DFT results

Within HSEsol, Mn2Ta2O7 [Fd-3m] (remark: not the ground state) is found to have a calculated band-gap energy of 2.93 eV.
Within DFT-PBE, Mg3Zn5O8 [Pm] (remark: doubtful: the differences between the cells may be largely numerical noise or rounding) is found to have a hole effective mass (harmonic mean over directions) of 0.765 m_0.
Within DFT (LDA), Hf3S4Se2 [Cm] (remark: doubtful: it includes the strain energy of another functional's geometry) is found to have a ΔHf of -1.57 eV atom⁻¹.
Within SevenNet-l3i5 (machine-learned potential), Fe3PbSn [R-3m] is found to have a G_Hill of 32.01 GPa, a Young's modulus (Voigt–Reuss–Hill average) of 85.83 GPa, an elastic constant C11 of 152.8 GPa, an elastic constant C12 of 82.49 GPa, an elastic constant C13 of 51.39 GPa and an elastic constant C33 of 138.3 GPa.
Ba3Ti2SnO9 [Cmm2] was studied in SevenNet-l3i5 (machine-learned potential), where its lowest zone-center optical phonon frequency (negative if imaginary) equals 76.12 1/cm.
Within DFT-PBE, a sheet of SnW2S3Se3 (remark: doubtful) is found to have a workfunction of 5.61 eV.
SrHfO3 [Pnma] was studied in PBE0@PBE, where its calculated band-gap energy equals 6.79 eV. In experiments on SrHfO3 (Pnma), the band gap is 6.1 eV (film, spectroscopic ellipsometry).
PbHgO2 [Pmma] was studied in PBE+D3 (remark: doubtful: it includes the strain energy of another functional's geometry), where its ΔHf equals -0.63 eV atom⁻¹.
Within LAK, Ta4GeAlC2 [P-6m2] is found to have a DOS within ~0.2 eV of EF of 0.369 states/eV per atom.
Within DFT-PBEsol, HfV [P-6m2] (at 10 GPa) is found to have a net spin moment of 0.46 μB/atom.
sulphur (S) [P3121] was studied in DFT-PBE, where its D_calc equals 1.647 g/cm^3, its mean nearest-neighbour distance equals 2.081 Å, its unit cell dimension c equals 4.422 Å and its average S-site bond length (2 nearest neighbors) equals 2.081 Å. As measured, S (Fddd) has a density of 2.06 g/cm³ (specific gravity).
Within MACE-MPA-0 (machine-learned potential), KLaTe2 [R-3m] (-2% uniaxial strain along [1-100]) is found to have a volume per atom of 39.7 Å³/atom. Experimentally, unstrained KLaTe2 (R-3m) has a volume of 38.36 Å³/atom (diffraction).
rock-salt scandium monoarsenide was studied in DFT-r2SCAN, where its volume per atom equals 20.5 Å³/atom. In experiments on it, the volume is 20.39 Å³/atom (diffraction).
Si4GeSn3 [Cm] was studied in PET-OMat-S (machine-learned potential), where its ΔHf equals 0.12 eV atom⁻¹.
An isolated sheet of VNBr was studied in DFT-PBEsol, where its calculated band-gap energy equals 0.00 eV.
Within DFT (LDA), H2NiO2 [P-3m1] is found to have a lowest zone-center optical phonon frequency (negative if imaginary) of 342.5 1/cm.